First-principles data

Cs<sub>8</sub>Rb<sub>2</sub>Hf<sub>5</sub>O<sub>2</sub>F<sub>30</sub> [P-1]
functional: r2SCAN+rVV10
atomic volume: 18 Å^3/atom

Y<sub>2</sub>Mo<sub>2</sub>O<sub>7</sub> [I4<sub>1</sub>/a]
functional: r2SCAN+U
atomic volume: 12 Å^3/atom
measured: Y2Mo2O7 (Fd-3m): volume 12.17 Å³/atom (diffraction)

La2Cu3Si5 [P4mm]
functional: PBEsol
atomic volume: 17 Å^3/atom

Na<sub>2</sub>ZnPbSn<sub>4</sub> [P1]
functional: r2SCAN
atomic volume: 29 Å^3/atom

Mg<sub>2</sub>Sb<sub>3</sub>(BF<sub>4</sub>)<sub>4</sub>F<sub>9</sub> [P3]
functional: r2SCAN+rVV10
atomic volume: 13 Å^3/atom

TlMg<sub>2</sub>SbO<sub>6</sub> [R3]
functional: r2SCAN+rVV10
atomic volume: 11 Å^3/atom

Li4In11Sb [I4/mmm]
functional: r2SCAN+rVV10
atomic volume: 23 Å^3/atom

Tb<sub>5</sub>YN<sub>4</sub> [Cm]
functional: r2SCAN
atomic volume: 18 Å^3/atom

Sc2TeS [R3m]
functional: r2SCAN
atomic volume: 21 Å^3/atom

NiGa [P6/mmm]
functional: r2SCAN
atomic volume: 14 Å^3/atom
measured: NiGa (Pm-3m): volume 12.09 Å³/atom (diffraction)

Be<sub>2</sub>GeO<sub>4</sub> [R-3]
functional: HSE06
atomic volume: 9 Å^3/atom

PbBi<sub>6</sub>S<sub>4</sub> [R-3m]
functional: r2SCAN
atomic volume: 30 Å^3/atom